{"formula": "LiMnNiSi", "sg": "F-43m", "xc": "a learned potential, on a structure that the potential relaxed and DFT didn't", "V_MLIP (MLIP-relaxed geometry, not DFT-relaxed) [Å3/atom]": 11.78, "E_f (MLIP energy and geometry, not DFT-relaxed) [eV atom⁻¹]": -0.328, "energy relative to competing phases from a machine-learning potential, on a geometry optimized with the potential but not with DFT [meV/atom]": 57}
{"formula": "CaSi2", "sg": "I41/amd", "xc": "the RPA on formation and cohesion (on PBEsol's orbitals)", "ΔE_f^RPA [eV atom⁻¹]": -0.30, "cohesive energy in the random-phase approximation [eV atom⁻¹]": 3.70, "lab value": "CaSi2 (6-layer polytype, R-3m): formation enthalpy -113.4 kJ/mol (powder, 298 K, Knudsen effusion mass spectrometry and microbalance)"}
{"formula": "Tb2Ir2CuBe", "sg": "C2/m", "xc": "the learned potential PET-OMat, at its own relaxed structure and not DFT's", "MLIP-relaxed volume [Å3/atom]": 16.75, "E_f (MLIP energies, MLIP-relaxed geometries) [eV atom⁻¹]": -0.594, "MLIP energy above competing phases (MLIP-relaxed structures) [meV/atom]": 43}
{"formula": "KPbFe2O3F3", "sg": "Pmc21", "xc": "r2SCAN+U", "maximum on-site magnetic moment [Bohr magnetons]": 3.81, "magnetisation μ_0M [T]": 0.00, "energy of the lowest non-ferromagnetic order relative to the ferromagnetic state [meV per magnetic atom]": -263}
{"formula": "Cs2ZnFe(CN)6", "sg": "Fm-3m", "xc": "r2SCAN+rVV10", "mass per unit volume [g/cm3]": 3.30, "energy above the convex hull of competing phases [meV/atom]": 19, "energy of cohesion [eV atom⁻¹]": 5.44}
{"formula": "In2Sn7", "sg": "R-3m", "xc": "r²SCAN", "net magnetization [μ_B/atom]": 0.00}
{"formula": "cesium chromium trichloride", "sg": "P3121", "xc": "r2SCAN+U", "volume [Å3/atom]": 26.6, "lab value": "CsCrCl3 (P63mc): volume 28.38 Å³/atom (diffraction)"}
{"formula": "Ni21Be2B6", "sg": "Fm-3m", "xc": "r²SCAN", "E_f [eV atom⁻¹]": -0.23}
{"formula": "UOs2Be2", "sg": "I4/mmm", "xc": "r²SCAN", "maximum on-site magnetic moment [Bohr magnetons]": 1.66, "magnetisation μ_0M [T]": 0.25, "Fermi-level spin polarization magnitude [%]": 45, "energy of the lowest non-ferromagnetic order relative to the ferromagnetic state [meV per magnetic atom]": 17.1}
{"formula": "CsBeCl3", "sg": "Pnma", "xc": "r2SCAN+rVV10", "net magnetization [μ_B/atom]": 0.00}
{"formula": "zinc silicate-I", "xc": "r²SCAN", "mass per unit volume [g/cm3]": 4.26, "energy above the convex hull of competing phases [meV/atom]": -33, "energy of cohesion [eV atom⁻¹]": 4.97, "lab value": "density 4.2 g/cm³ (rhombohedral)"}
{"formula": "Tl3SbS3", "sg": "R3m", "xc": "HSEsol", "calculated smallest direct band-gap energy E_g,dir [eV]": 1.87, "mass per unit volume [g/cm3]": 7.19, "energy above the convex hull of competing phases [meV/atom]": -2}